{"formula": "Mg2NiCu2Si", "sg": "C2/m, #12", "xc": "HSE", "calculated VBM–CBM gap [eV]": 0.00}
{"formula": "CuZnNiTeO6", "sg": "Ibca, #73", "xc": "HSE", "calculated VBM–CBM gap [eV]": 2.98}
{"formula": "Cs2InBTe5", "sg": "P-1, #2", "xc": "r²SCAN+rVV10", "calculated VBM–CBM gap [eV]": 1.64}
{"formula": "KSbS2", "sg": "P2_1/c, #14", "measured": "KSbS2 (C2/c): band gap = 1.67 eV (polycrystal, 300 K, database entry flagged as not calculated)", "xc": "GGA-PBEsol", "calculated VBM–CBM gap [eV]": 1.66}
{"formula": "ZnAl2GeN4", "sg": "P-42m, #111", "xc": "r²SCAN", "calculated VBM–CBM gap [eV]": 2.93}
{"formula": "RbTa7Mo2N10", "sg": "P6_3/mmc, #194", "xc": "r²SCAN+rVV10", "calculated VBM–CBM gap [eV]": 0.00}
{"formula": "Lu4SeSI4", "sg": "R-3m, #166", "xc": "r²SCAN+D4", "calculated VBM–CBM gap [eV]": 0.00}
{"formula": "CdZn2BeTe4", "sg": "I-4, #82", "xc": "G0W0 with spin-orbit coupling", "calculated VBM–CBM gap [eV]": 2.51}
{"formula": "Cs2CuBi", "sg": "Cmcm, #63", "xc": "r²SCAN+rVV10", "calculated VBM–CBM gap [eV]": 1.20}
{"formula": "Sc4Hf3O12", "sg": "R3, #146", "xc": "evGW0", "calculated VBM–CBM gap [eV]": 7.04}
{"formula": "Ba2HgTeO6", "sg": "C2/m, #12", "xc": "HSE", "calculated VBM–CBM gap [eV]": 2.08}
{"formula": "SiOS3", "sg": "I-4", "xc": "r²SCAN+rVV10", "calculated VBM–CBM gap [eV]": 2.89}
{"formula": "SiO2", "sg": "I-43m, #217", "measured": "SiO2 (hexagonal, P3121): band gap = 8.9 eV (direct)", "xc": "r²SCAN", "calculated VBM–CBM gap [eV]": 6.53}
{"formula": "WO2(SO4)", "sg": "P2_1/c, #14", "xc": "HSE06+D3", "calculated VBM–CBM gap [eV]": 3.25}
{"formula": "SnO(SO4)", "sg": "C2/c, #15", "xc": "HSE", "calculated VBM–CBM gap [eV]": 4.94}
{"formula": "Ag10Si4O13", "sg": "P-1, #2", "xc": "HSE", "calculated VBM–CBM gap [eV]": 1.63}